We ran HSE on ZrV₂C₂ (Immm) and found that its volume is 12.1 Å³ per atom.
When BaSrPt2Ga2 (P-3m1) is calculated with r²SCAN, the volume is 25.5 Å³ per atom.
We ran GGA-PBEsol on Ba2YAu5S6 (C2/m) and found that its volume is 22.2 Å³ per atom.
We ran GGA-PBEsol on NaLi₂Se₃S₆ (Imm2) and found that its volume is 20.6 Å³ per atom.
When CaZrIr₂ (P4/mmm) (-3% biaxial strain parallel to (001)) is calculated with GGA-PBEsol, the volume is 17.8 Å³ per atom.
We ran SevenNet-0 (machine-learned potential) on ZnMoF₆ (R3̄) and found that its volume is 14.9 Å³ per atom.
We ran PET-MAD-S 1.6 (machine-learned potential) on FrYTe₂ (P6₃/mmc) and found that its volume is 40.5 Å³ per atom.
When thortveitite-type YPS (+1% biaxial strain parallel to (001)) is calculated with MACE-MPA-0 (machine-learned potential), the volume is 13.6 Å³ per atom. When unstrained Y2Si2O7 (C2/m) is measured, the volume is 12.91 Å³/atom (100 K, diffraction).